[GW (G0W0@r²SCAN)] HgTl2Cl2 (I4/mmm): computed band gap = 3.82 eV
[rVV10] WVSe2Te2 (P3m1, no. 156): computed band gap = 0.00 eV
[LDA] PtBaSi3 (I4mm, no. 107): computed band gap = 0.00 eV [measured: band gap 0 eV (a metal, no gap)]
[HSE12s] Ni2AuGa (P4/mmm), +1.2% biaxial strain in the (001) plane: computed band gap = 0.00 eV